r2SCAN+D3(BJ) run on α-GaN finished: Debye temperature (elastic) = 638.7 K; vs experimental value: Debye temperature = 653 K (single crystal, from elastic constants, average of measured single-crystal elastic constants)
DFT (PBEsol) run on trigonal CdMg₂SeTe₂ (P3m1) finished: Debye temperature (elastic) = 186.3 K
DFT (PBE) run on monoclinic lead zirconium tin oxide (Pb₂ZrSnO₆) (Cm) finished: Debye temperature (elastic) = 359.9 K
PET-OMAD-S (machine-learned potential) run on monoclinic indium aluminum nitride (In₇AlN₈) (Pm) finished: Debye temperature (elastic) = 391.9 K
DFT (PBEsol) run on tetragonal Rb-Mg-Bi compound RbMgBi (P4/nmm), constrained to the KMgBi lattice finished: Debye temperature (elastic) = 161.5 K
MACE-MPA-0 (machine-learned potential) run on beta-tin Si (I41/amd) finished: Debye temperature (elastic) = 516.6 K; vs experimental value: Si (diamond, Fd-3m): Debye temperature = 650 K (0 K)
DFT (r2SCAN) run on face-centered cubic Co finished: Debye temperature (elastic) = 513.0 K; vs experimental value: Debye temperature = 410 K (cubic)
DFT (PBE) run on monoclinic GeSn₅N₈ (Pm) finished: Debye temperature (elastic) = 322.8 K
PET-OMat-S (machine-learned potential) run on hcp Ag (P6₃/mmc) finished: Debye temperature (elastic) = 201.3 K; vs experimental value: Ag (Fm-3m): Debye temperature = 220 K (approximate value)
DFT (PBEsol) run on tetragonal Co-Cu-Al compound CoCuAl₂ (P4/mmm) finished: Debye temperature (elastic) = 499.1 K
DFT (PBE) run on InGa2As3 (Imm2) (remark: doubtful) finished: Debye temperature (elastic) = 284.1 K
GFN1-xTB (tight binding) run on monoclinic indium gallium aluminum phosphide (InGaAlP₃) (Cm) finished: Debye temperature (elastic) = 356.2 K